DFT results

Crystal & Space group & Case & Functional & Result & experiment \\
\hline
PdAuZn & I4mm & (001) biaxial strain, ε = +0.75% & MS-PBEl & D(E) averaged from about 0.2 eV below to about 0.2 eV above E_F 0.286 states/eV per atom; ⟨v_F⟩ 9.096 10⁵ m/s; elastic strain energy 0.624 meV/atom; half-trace of the in-plane stress tensor (compression negative) 0.982 GPa & - \\
TaNb2TiN4 & P3m1 & cell parameters taken from TaNb2VN4 & DFT (PBEsol) & D(E) averaged from about 0.2 eV below to about 0.2 eV above E_F 0.331 states/eV per atom & - \\
Y2SnAlC & P4/mmm & - & vdW-DF2 & D(E) averaged from about 0.2 eV below to about 0.2 eV above E_F 0.529 states/eV per atom & - \\
CaPdAuGa2 & I-4m2 & - & r2SCAN meta-GGA & D(E) averaged from about 0.2 eV below to about 0.2 eV above E_F 0.410 states/eV per atom; intraband plasma frequency ω_p (isotropic average) 5.914 eV; Drude ħω_p (ab-plane component) 6.022 eV; intraband plasma frequency ω_p (E ∥ c) 5.690 eV; (ρλ)_avg over directions 11.83 10⁻¹⁶ Ω m²; resistivity–mean free path product in the basal plane 11.01 10⁻¹⁶ Ω m² & - \\
Nb2PdSi2 & Immm & ε_[100] = +0.75%, uniaxial & DFT (PBEsol) & D(E) averaged from about 0.2 eV below to about 0.2 eV above E_F 0.335 states/eV per atom; elastic strain energy 0.577 meV/atom; uniaxial tensile stress (negative in compression) 1.733 GPa & - \\
Ba2SnBiO6 & Fm-3m & - & TPSS & D(E) averaged from about 0.2 eV below to about 0.2 eV above E_F 0.112 states/eV per atom & - \\
LaAg3Zn2 & P6/mmm & - & HSE06 hybrid DFT & D(E) averaged from about 0.2 eV below to about 0.2 eV above E_F 0.488 states/eV per atom & - \\
Ti2Ni3 & C2/m & cell parameters taken from Ti2Au3 & DFT-LDA & D(E) averaged from about 0.2 eV below to about 0.2 eV above E_F 1.049 states/eV per atom & - \\
Nb2MoZn & P4/mmm & -0.75% uniaxial strain along [110] & rSCAN & D(E) averaged from about 0.2 eV below to about 0.2 eV above E_F 0.463 states/eV per atom & - \\
rock-salt ZrN & Fm-3m & (110) biaxial strain, ε = -1.6% & r²SCAN+SOC & D(E) averaged from about 0.2 eV below to about 0.2 eV above E_F 0.313 states/eV per atom; ⟨v_F⟩ 10.47 10⁵ m/s; intraband plasma frequency ω_p (isotropic average) 8.944 eV; (ρλ)_avg over directions 6.754 10⁻¹⁶ Ω m² & ZrN (Fm-3m): plasma energy = 8.07 eV (film, 295 K, Drude-Lorentz fit to published optical spectra) \\
NbRu3 & P63/mmc & on the lattice of VRu3 & HSE06 hybrid DFT & D(E) averaged from about 0.2 eV below to about 0.2 eV above E_F 0.759 states/eV per atom & - \\
BaRh2As & R-3m & cell parameters taken from BaRh2Sb & SG4 & D(E) averaged from about 0.2 eV below to about 0.2 eV above E_F 0.435 states/eV per atom; ⟨v_F⟩ 3.803 10⁵ m/s & - \\